## Ag₃Al₄ (Amm2, No. 38)
r²SCAN results
V/N: 16.8 A^3/atom

## YSc₄In₂N₇ (Cm, No. 8), under uniaxial strain of +2.4% in the [010] direction
GGA-PBEsol results
V/N: 12.2 A^3/atom

## Hf₃NbO₈ (Amm2, No. 38)
GGA-PBEsol results
V/N: 10.7 A^3/atom

## hcp Ru (P6₃/mmc, No. 194)
GFN1-xTB (tight binding) results
V/N: 14.1 A^3/atom
experiment: volume 13.55 Å³/atom (diffraction)

## PtNiAs (P4/nmm)
LAK results
V/N: 14.8 A^3/atom

## TiSi2O6 (C2), -1.6% biaxial strain in the (001) plane
PET-MAD-S 1.6+D3(BJ) (machine-learned potential) results
V/N: 13.5 A^3/atom

## BaSrTi₂O₆ (Fm3̄m, No. 225)
PET-MAD-S 1.6 (machine-learned potential) results
V/N: 12.4 A^3/atom

## TiMo₃N₂ (Imm2, No. 44)
LDA results
V/N: 11.5 A^3/atom

## SnSi₄Ge₅ (I4̄m2, No. 119), +1.5% biaxial strain parallel to (001)
PET-OMAD-S (machine-learned potential) results
V/N: 22.9 A^3/atom

## YSc₂AlN₄ (R3m, No. 160)
GGA-PBE results
V/N: 11.6 A^3/atom

## SnV₂CGe₂ (I4̄m2, No. 119)
r²SCAN results
V/N: 18.0 A^3/atom

## HfZrRu2O8 (C222)
SevenNet-l3i5 (machine-learned potential) results
remark: not the ground state
V/N: 13.4 A^3/atom

## ScNbS4 (I-4m2), at 3 GPa
MACE-MPA-0 (machine-learned potential) results
V/N: 21.1 A^3/atom

## Pb5S4Se (I4/mmm), at 6 GPa
MACE-MPA-0 (machine-learned potential) results
V/N: 25.3 A^3/atom

## Hf2MoMnAl2 (Amm2), +2% biaxial strain in the (010) plane
GGA-PBE results
V/N: 17.2 A^3/atom

## PtRhCo₂ (R3̄m, No. 166)
MACE-MPA-0 (machine-learned potential) results
V/N: 13.4 A^3/atom